When anti-Ruddlesden–Popper Ca4As2O (I4/mmm, no. 139) is calculated with LDA, the compression modulus is 65 GPa.
When V2PtNiSi2 (R3m) is calculated with PET-OMat-S (machine-learned potential), the compression modulus is 158 GPa.
Experimentally, ScSb (Fm-3m) has a bulk modulus of 58 GPa (powder, synchrotron X-ray diffraction under pressure). When NaCl-type scandium monoantimonide is calculated with PBEsol, the compression modulus is 75 GPa.
We ran GFN1-xTB (tight binding) on NbSi5C6 (P3m1) and found that its compression modulus is 182 GPa.